When Pb₂SSe (R3̄m, #166) (-1.2% (101̄0) biaxial strain) is calculated with PET-OMAD-S (machine-learned potential), the volume is 26.8 Å^3/atom.
When Cd₂SSe (P4/mmm, #123) (+2% (001) biaxial strain) is calculated with PET-MAD-S 1.6 (machine-learned potential), the strain energy Es is 6.523 meV atom⁻¹ and the mean in-plane stress σ∥ (positive = tensile) is 2.309 GPa.
When a two-dimensional crystal of C (+3% uniaxial strain along the shortest lattice vector) is calculated with LDA, the calculated band gap is 0.00 eV.
When In3TeSeS (Cm) is calculated with LDA, the electron effective mass is 0.10 m_e.
When GeSnS3Se (P3m1) is calculated with PET-OMAD-S+D3(BJ) (machine-learned potential), the C44 is 16.12 GPa.
We ran PBE on Ba₂HfPbO₆ (P4/mmm, #123) (+1% (001) biaxial strain) (remark: doubtful: the gap is so narrow that the bands may be inverted) and found that its electron effective mass is 0.16 m_e.
Experimentally, unstrained MgCl2 (R-3m) has a band gap of 7.5 eV (estimated from Cl K X-ray emission and absorption spectra). We ran r2SCAN+rVV10 on MgCl₂ (C2/m, #12) (in the CoCl₂ lattice) and found that its calculated band gap is 6.66 eV.
When GeSn3O8 (P-4m2) is calculated with PBEsol, the calculated minimum direct band gap is 1.573 eV.
We ran PBE on YLuAl2O6 (P-3m1) (-0.8% biaxial strain in the (0001) plane) and found that its cell parameter a is 3.403 Å, its unit-cell parameter c is 11.58 Å, its mass density is 5.919 g/cm^3, its average nearest-neighbor distance is 1.941 Å, its distance from lutetium to the closest atom in its first coordination shell is 2.215 Å and its maximum first-shell Lu–neighbour separation r_max is 2.215 Å.
We ran HSE06 on delafossite YCuO₂ (R3̄m, #166) (at 1.5 gigapascals) and found that its calculated minimum direct band gap is 4.050 eV.
Experimentally, Mo2Se3Te (alloy, P63/mmc) has an optical gap of 1.42 eV (1 layer, photoluminescence peak). We ran GW (G₀W₀@PBE) on Mo2Se3Te (P3m1) (-1.6% biaxial strain in the (0001) plane) and found that its calculated band gap is 1.00 eV.
We ran PBEsol on a two-dimensional crystal of LaTe₂I₂ (remark: doubtful) and found that its electron effective mass is 1.26 m_e.